Computed values

CuBi₂CsSe₄ (Cmc2₁) by PBE → volume 30.9 Å³ per atom
CdNa₂Se₂ (Pbcn) by r2SCAN → volume 26.9 Å³ per atom
Al₇Be₈Co₈Nb₆ (Fm3̄m) by PBEsol → volume 11.8 Å³ per atom
W₂TaBP₂ (Amm2) by PBE → volume 13.5 Å³ per atom
AlMoO3 (R32) by r2SCAN+U → volume 10.1 Å³ per atom
PdPO₄ (C2/c) by r2SCAN → volume 11.4 Å³ per atom
Pd₃MnGe (P4/nmm) by PBE → volume 16.0 Å³ per atom
BeN2 (P63/m) by r2SCAN+rVV10 → volume 9.3 Å³ per atom
KSrCoF6 (C2/m) by r2SCAN+U → volume 13.7 Å³ per atom
Na2Ag4S3 (C2/m) by r2SCAN → volume 20.2 Å³ per atom
Pd₃Ba₂O₄Cl₂ (I4/mmm) by r2SCAN → volume 20.8 Å³ per atom
antifluorite Ag₂Te by PBE → volume 25.5 Å³ per atom; vs expt.: Ag2Te (P21/c): volume 22.61 Å³/atom (diffraction)
CuNi₆MnH (F4̄3m) by r2SCAN → volume 10.0 Å³ per atom
Ga₂NiCe (Cmmm) by r2SCAN → volume 18.8 Å³ per atom
CsMnFeS3 (C2221) by HSE06 → volume 29.0 Å³ per atom
Sr2HoRuO6 (P21/c) by r2SCAN → volume 13.6 Å³ per atom; vs expt.: volume 13.62 Å³/atom (diffraction)